Simulation summary

| formula | symmetry | system | functional | result | experiment |
|---|---|---|---|---|---|
| WMoRu₂ | #65 | - | r²SCAN | density of states within about 0.2 eV of the Fermi level 0.957 states/eV per atom; mean Fermi velocity 5.226 10⁵ m/s; Drude plasma energy (mean over directions) 8.460 eV; resistivity times mean free path, ρλ (mean over directions) 4.713 10⁻¹⁶ Ω m² | - |
| 1T-platinum(IV) selenide | #164 | +0.5% strain applied along the [112̄0] axis | vdW-DF2 | density of states within about 0.2 eV of the Fermi level 0.099 states/eV per atom; energy relative to the unstrained cell 0.233 meV/atom; uniaxial stress, positive in tension 0.401 GPa | - |
| Zr₂Zn₂GaAl | #187 | - | WC | density of states within about 0.2 eV of the Fermi level 0.375 states/eV per atom | - |
| Ti₂PdAg | #225 | fixed Sc₂PdAg cell | r2SCAN+rVV10 | density of states within about 0.2 eV of the Fermi level 0.946 states/eV per atom; mean Fermi velocity 3.344 10⁵ m/s; spin polarisation near the Fermi level 25.33 %; largest spin moment on one atom 1.070 μB | - |
| MgScTiCSn | #47 | - | HSE03 | density of states within about 0.2 eV of the Fermi level 0.447 states/eV per atom; shear modulus (Hill average) 86.57 GPa; Young's modulus (Hill average) 206.7 GPa; Poisson's ratio (Hill average) 0.194; longitudinal speed of sound in a polycrystal 6.807 km/s; transverse speed of sound in a polycrystal 4.194 km/s | - |
| BaSrZnAg | #216 | - | DFT-LDA | density of states within about 0.2 eV of the Fermi level 0.795 states/eV per atom; mean Fermi velocity 4.381 10⁵ m/s | - |
| Hf₂RuCu | #225 | +1.6% uniaxial deformation along [110], cell otherwise fixed | MS-PBEl | density of states within about 0.2 eV of the Fermi level 0.697 states/eV per atom; mean Fermi velocity 3.719 10⁵ m/s | - |
| SrAu₂Si₂ | #139 | fixed SrCu₂Si₂ cell | DFT-LDA | density of states within about 0.2 eV of the Fermi level 0.259 states/eV per atom | - |
| Sr₂PtAl | #160 | +1% strain applied along the [112̄0] axis | r²SCAN | density of states within about 0.2 eV of the Fermi level 0.776 states/eV per atom; mean Fermi velocity 4.471 10⁵ m/s; energy relative to the unstrained cell 0.455 meV/atom; uniaxial stress, positive in tension 0.298 GPa | - |
| WPt₃ | #221 | fixed WNi₃ cell | HSE | density of states within about 0.2 eV of the Fermi level 0.969 states/eV per atom; mean Fermi velocity 4.508 10⁵ m/s | - |
| Pt₂B | #194 | - | rMS-RPBEl | density of states within about 0.2 eV of the Fermi level 0.576 states/eV per atom | - |
| Mo | Im-3m | +0.5% uniaxial strain along [110] | LDA (VWN) | density of states within about 0.2 eV of the Fermi level 0.636 states/eV per atom; mean Fermi velocity 7.859 10⁵ m/s; Drude plasma energy (mean over directions) 8.646 eV; resistivity times mean free path, ρλ (mean over directions) 6.026 10⁻¹⁶ Ω m² | Mo (Im-3m): product of resistivity and mean free path = 6.2 10⁻¹⁶ Ω m² (film, 295 K, by Fuchs' model, Fuchs-Sondheimer fit of resistivity against thickness); unstrained Mo (Im-3m): plasma energy = 7.46 eV (by Drude fit to optical constants) |
| MnIn | #191 | -1% strain applied along the [112̄0] axis | HSE | density of states within about 0.2 eV of the Fermi level 0.443 states/eV per atom; spin polarisation near the Fermi level -26.08 %; largest spin moment on one atom 4.244 μB; energy relative to the unstrained cell 0.576 meV/atom; uniaxial stress, positive in tension -0.882 GPa | - |
| CaNiAg | Imma | - | GGA-PBEsol | density of states within about 0.2 eV of the Fermi level 0.453 states/eV per atom; shear modulus (Hill average) 35.30 GPa; Young's modulus (Hill average) 92.92 GPa; Drude plasma energy (mean over directions) 3.650 eV; resistivity times mean free path, ρλ (mean over directions) 18.45 10⁻¹⁶ Ω m²; Poisson's ratio (Hill average) 0.316 | - |
| ZrV₂C₂ | #166 | - | optB88-vdW | density of states within about 0.2 eV of the Fermi level 0.450 states/eV per atom | - |
| VCu | #65 | - | r²SCAN | density of states within about 0.2 eV of the Fermi level 1.031 states/eV per atom; mean Fermi velocity 2.858 10⁵ m/s | - |
| Ba2IrAuN | P4/mmm | - | WC | density of states within about 0.2 eV of the Fermi level 0.402 states/eV per atom | - |
| NbPt₃ | #123 | fixed MoPt₃ cell | GGA-PBEsol | density of states within about 0.2 eV of the Fermi level 0.765 states/eV per atom; mean Fermi velocity 5.671 10⁵ m/s; Drude plasma energy (mean over directions) 7.272 eV; Drude plasma energy (in the basal plane) 8.165 eV; Drude plasma energy (along c) 5.028 eV; resistivity times mean free path, ρλ (mean over directions) 6.282 10⁻¹⁶ Ω m² | - |
| Pt3TeS5 | Cm | +1.5% uniaxial strain along [010] | r2SCAN+D3(BJ) | density of states within about 0.2 eV of the Fermi level 0.099 states/eV per atom; energy relative to the unstrained cell 2.054 meV/atom; uniaxial stress, positive in tension 2.198 GPa | - |
| Ag₄Cu₂Ga | #139 | - | GGA-PBEsol | density of states within about 0.2 eV of the Fermi level 0.276 states/eV per atom; shear modulus (Hill average) 32.32 GPa; Young's modulus (Hill average) 88.53 GPa; elastic constant C11 154.8 GPa; elastic constant C12 82.78 GPa; elastic constant C13 108.3 GPa | - |
| Tl2Au2Se3S | Amm2 | +1.2% uniaxial strain along [010] | GGA-PBEsol | density of states within about 0.2 eV of the Fermi level 0.115 states/eV per atom; energy relative to the unstrained cell 0.277 meV/atom; uniaxial stress, positive in tension 0.284 GPa | - |
| MnP-type NiSi | Pnma | +1.5% biaxial strain in the (001) plane | optB86b-vdW | density of states within about 0.2 eV of the Fermi level 0.261 states/eV per atom; energy relative to the unstrained cell 4.492 meV/atom; mean in-plane stress, positive in tension 4.005 GPa | - |
| delta-Sb₂Te | - | +1.5% equibiaxial strain in (101̄0), other strain components zero | LDA+SOC | density of states within about 0.2 eV of the Fermi level 0.075 states/eV per atom | - |
| Hf₃SiC | #221 | - | GGA-PBEsol | density of states within about 0.2 eV of the Fermi level 0.704 states/eV per atom; shear modulus (Hill average) 29.51 GPa; Young's modulus (Hill average) 83.53 GPa; elastic constant C11 244.3 GPa; elastic constant C12 123.8 GPa; elastic constant C44 17.49 GPa | - |